According to PET-MAD-S 1.6 (machine-learned potential), Nb2O2F3 in C2/c has a volume of 12.9 Å³/atom. Experimentally, it has a volume of 12.79 Å³/atom (296 K, diffraction).
According to DFT-LDA, Sn₂Ge₃Si₃ in No. 8 (ε_[001] = -0.8%, uniaxial) has a volume of 24.1 Å³/atom.
According to DFT (PBEsol), La₂IrAuSi₂ in No. 44 (ε_[100] = +3%, uniaxial) has a volume of 22.2 Å³/atom.
At the DFT (PBE) level, TaNbC in No. 156 (ε_[11̄00] = +2.4%, uniaxial) shows a volume of 14.2 Å³/atom.
According to GFN1-xTB (tight binding), SnSi7 in Amm2 (-1% biaxial strain in the (001) plane) has a volume of 22.7 Å³/atom.
According to AM05, TlGaSSe in No. 160 has a volume of 22.4 Å³/atom.
At the MACE-MPA-0+D3(BJ) (machine-learned potential) level, K2SeBr6 in Fm-3m (+1% uniaxial strain along [110]) shows a volume of 32.3 Å³/atom. Experimentally, unstrained K2SeBr6 (Fm-3m) has a volume of 30.91 Å³/atom (diffraction).
At the DFT (PBEsol) level, bcc Ta shows a volume of 17.7 Å³/atom. In experiments on it, the volume is 18.06 Å³/atom (diffraction).
According to SevenNet-0 (machine-learned potential), ZrNbMn in No. 74 (ε_[001] = +0.8%, uniaxial) (remark: doubtful: it relaxed to a cell whose proportions differ from the given one's by over 8%) has a volume of 17.3 Å³/atom.
At the r2SCAN+D3(BJ) level, 2H-GaS (+1.5% (0001) biaxial strain) shows a volume of 22.0 Å³/atom. In the lab, unstrained GaS (P63/mmc) shows a volume of 21.57 Å³/atom (diffraction).
At the Stillinger-Weber (force field) level, Zn₅S₃SeTe in No. 21 shows a volume of 22.1 Å³/atom.
At the DFT (PBE) level, Ge₂N₂O in No. 44 (ε_[010] = +3%, uniaxial) shows a volume of 14.5 Å³/atom. In the lab, unstrained Ge2N2O (Cmc21) shows a volume of 13.68 Å³/atom (diffraction).
According to DFT (PBE), Na₃In₂Cl₅ in No. 12 has a volume of 27.2 Å³/atom.
At the PBE+D3(BJ) level, Mo₄S₃Se₂Te₃ in No. 156 shows a volume of 20.1 Å³/atom.
According to rigid-ion Morse (force field), Ba₂SrTi₃O₉ in No. 99 (+1.6% (001) biaxial strain) has a volume of 12.8 Å³/atom.
According to DFT (PBE), Zn₂InAl₃O₈ in No. 166 has a volume of 10.7 Å³/atom.
According to LAK, W in No. 225 has a volume of 16.8 Å³/atom. As measured, W (Im-3m) has a volume of 15.85 Å³/atom (298 K, diffraction).
According to DFT-LDA, InVP₂Br₂ in No. 187 has a volume of 21.8 Å³/atom.
At the PBE+D3(BJ) level, W₃MoS₈ in No. 25 (+0.8% (010) biaxial strain) shows a volume of 17.6 Å³/atom.
At the DFT (PBEsol) level, InAlO₃ in No. 140 shows a volume of 9.9 Å³/atom.
At the DFT (PBEsol) level, rutile TiO₂ in No. 136 shows a volume of 10.3 Å³/atom. Experiment gives TiO2 (P42/mnm) a volume of 10.38 Å³/atom (diffraction).
At the MACE-MPA-0 (machine-learned potential) level, perovskite KNiF₃ in No. 221 shows a volume of 13.5 Å³/atom.
According to SevenNet-l3i5 (machine-learned potential), BaSrAs in I4/mmm has a volume of 35.8 Å³/atom.
According to DFT (PBEsol), Sr2BiTaO6 in Pmm2 (at 6 GPa) has a volume of 15.4 Å³/atom.
At the PBE+D3(BJ) level, β-CuGaO₂ shows a volume of 11.9 Å³/atom. As measured, it has a volume of 11.90 Å³/atom (293 K, diffraction).
According to PBE+D3(BJ), Nb₂Re₂S₅Se₃ in No. 156 has a volume of 18.7 Å³/atom.
According to DFT (PBEsol), TiSi3O8 in Immm has a volume of 8.5 Å³/atom.
According to DFT (PBE), HfMn₆Sn₆ in No. 191 (FM spin arrangement) has a volume of 17.4 Å³/atom.
According to DFT (PBEsol), Ba3ZrTi2O9 in P4mm has a volume of 13.4 Å³/atom.
According to DFT (PBE), B₃AlAs₂Bi₂ in No. 8 has a volume of 19.6 Å³/atom.
According to optB88-vdW, ZrGeSiN4 in Cm has a volume of 11.4 Å³/atom.
At the WC level, K3BrI2 in P-3m1 shows a volume of 40.7 Å³/atom.